Computed values

r²SCAN gives monoclinic NaGeNbO<sub>5</sub> (C2/c, monoclinic) a volume of 12.9 A^3/atom. Measurements on NaGeNbO5 (P21/c) find a volume of 12.87 Å³/atom (diffraction). r2SCAN+rVV10 predicts that tetragonal lead lutetium tantalum oxide (Pb<sub>2</sub>LuTaO<sub>6</sub>) (I4, tetragonal) has a volume of 14.1 A^3/atom. r²SCAN gives monoclinic lanthanum beryllium hydride (LaBe<sub>2</sub>H<sub>7</sub>) (P2<sub>1</sub>, monoclinic) a volume of 10.2 A^3/atom. r2SCAN+U predicts that rhombohedral zinc chromium fluoride (ZnCrF<sub>6</sub>) (R-3, rhombohedral) has a volume of 11.9 A^3/atom. LDA gives hexagonal Mg-Zn-Ga compound Mg<sub>2</sub>ZnGa<sub>3</sub> (P6<sub>3</sub>/mmc, hexagonal) a volume of 17.1 A^3/atom. r2SCAN+U gives monoclinic potassium nickel oxide (KNiO<sub>2</sub>) (C2/m, monoclinic) a volume of 11.8 A^3/atom. r²SCAN predicts that orthorhombic lithium cobalt hydride (Li<sub>2</sub>CoH<sub>7</sub>) (Fmm2, orthorhombic) has a volume of 6.8 A^3/atom. r²SCAN predicts that Rh5Be4Ge (R-3m) has a volume of 11.2 A^3/atom. HSE06 gives rhombohedral CsBe<sub>2</sub>(BO<sub>3</sub>)F<sub>2</sub> (R32, rhombohedral) a volume of 13.8 A^3/atom. In the lab, it shows a volume of 13.58 Å³/atom (293 K, diffraction). LDA gives orthorhombic Y-Pd-Ga compound YPdGa (Pnma, orthorhombic) a volume of 18.5 A^3/atom. PBE predicts that tetragonal Cr<sub>2</sub>Co<sub>4</sub>GeTe (P4/mmm, tetragonal) has a volume of 12.8 A^3/atom. r²SCAN predicts that K3PrS3 (R-3c) has a volume of 28.4 A^3/atom. r2SCAN+U gives monoclinic chromium fluoride (CrF<sub>4</sub>) (Cc, monoclinic) a volume of 18.3 A^3/atom. When CrF4 (C2/c) is measured, the volume is 12.42 Å³/atom (diffraction). r²SCAN gives Li2CaCd4P4 (R-3m) a volume of 20.6 A^3/atom. r²SCAN predicts that rhombohedral ordered Ba<sub>0.5</sub>Ca<sub>0.5</sub>ZrO<sub>3</sub> (R3, rhombohedral) has a volume of 14.1 A^3/atom. r²SCAN predicts that KSi3AsS5 (P1) has a volume of 23.4 A^3/atom. r²SCAN predicts that hexagonal lanthanum rhodium telluride (LaRhTe) (P6<sub>3</sub>mc, hexagonal) has a volume of 24.5 A^3/atom. r²SCAN predicts that hexagonal zirconium platinum carbide (Zr<sub>5</sub>Pt<sub>3</sub>C) (P6<sub>3</sub>/mcm, hexagonal) has a volume of 17.8 A^3/atom. r²SCAN predicts that Fe2RhAl2 (I4/mmm) has a volume of 12.7 A^3/atom. r2SCAN+rVV10 predicts that rhombohedral LaOI (R-3m, rhombohedral) has a volume of 27.0 A^3/atom. Experimentally, LaOI (P4/nmm) has a volume of 26.12 Å³/atom (diffraction). r²SCAN gives LaTm3S6 (P21/m) a volume of 23.2 A^3/atom. r²SCAN predicts that rhombohedral Al<sub>6</sub>C<sub>3</sub>N<sub>2</sub> (R-3m, rhombohedral) has a volume of 11.2 A^3/atom. In the lab, it shows a volume of 11.08 Å³/atom (diffraction). PBEsol gives rhombohedral thallium chromium oxide (TlCrO<sub>2</sub>) (R-3m, rhombohedral) a volume of 13.7 A^3/atom. r²SCAN gives triclinic sodium manganese oxide (NaMn<sub>3</sub>O<sub>6</sub>) (P1, triclinic) a volume of 10.9 A^3/atom. r²SCAN gives eta2-CuAl a volume of 13.7 A^3/atom. In experiments on it, the volume is 14.03 Å³/atom (diffraction). r2SCAN+rVV10 predicts that CsAgLaCl5 (Ima2) has a volume of 27.8 A^3/atom. r2SCAN+U gives rhombohedral barium chromium technetium oxide (Ba<sub>2</sub>CrTcO<sub>6</sub>) (R-3m, rhombohedral) a volume of 13.3 A^3/atom. r2SCAN+rVV10 predicts that Ba2BiF (Cmcm) has a volume of 34.7 A^3/atom. r2SCAN+rVV10 predicts that monoclinic rubidium manganese iron sulfide (RbMnFeS<sub>3</sub>) (C2/m, monoclinic) has a volume of 23.9 A^3/atom. r²SCAN predicts that cubic Tl<sub>4</sub>Sb<sub>4</sub>O<sub>13</sub> (F-43m, cubic) has a volume of 14.0 A^3/atom. PBEsol gives cubic cesium tungsten oxide (CsW<sub>4</sub>O<sub>12</sub>) (F-43m, cubic) a volume of 16.0 A^3/atom. r²SCAN predicts that orthorhombic Pd-Pt-Zn compound PdPt<sub>2</sub>Zn (Cmmm, orthorhombic) has a volume of 14.7 A^3/atom.